Calculated properties

GaAlB2N4 (Pm); DFT-PBE; calculated minimum direct energy gap 3.991 eV
CaCrCl$_{5}$ (C2/c), fixed CaTiCl$_{5}$ cell; DFT-PBEsol (remark: doubtful); conduction-band effective mass 1.22 m_e
In2AlNAs2 (P3m1), at 4.5 GPa; DFT-PBEsol; volume per atom 20.4 Å3/atom
indium(III) nitride (P$\bar{6}$m2); DFT-PBEsol; volume per atom 13.0 Å3/atom [lab value: InN (P63mc): volume = 15.39 Å³/atom (diffraction)]
GaAlAsSb (P3m1), +3.6% uniaxial strain along [1-100]; DFT-PBE; cell length a 4.336 Å; lattice constant c 6.930 Å; mass density 4.420 g/cc; average nearest-neighbor distance 2.556 Å; smallest first-neighbour distance of arsenic 2.498 Å; largest As–ligand distance in the first coordination shell 2.629 Å
IrCoAl$_{2}$ (P4/mmm), +2.4% axial strain in the [001] direction; DFT-PBEsol; volume per atom 12.5 Å3/atom
BaSi2 (P6/mmm); DFT-PBE; C$_{33}$ 89.47 GPa; C$_{44}$ 41.70 GPa; Voigt-Reuss-Hill Poisson ratio ν$_{VRH}$ 0.322; aggregate compressional wave velocity V$_{P}$ 4.184 km s⁻¹; polycrystalline transverse sound velocity 2.143 km s⁻¹; Debye temperature Θ$_{D}$ from the average sound velocity 242.4 K [lab value: BaSi2 (Pnma): longitudinal speed of sound = 4.1 km/s (measured sound velocity), Debye temperature = 260 K]
BiLuO$_{3}$ (P3m1); DFT-PBE; static dielectric constant ε$_{0}$ 49.9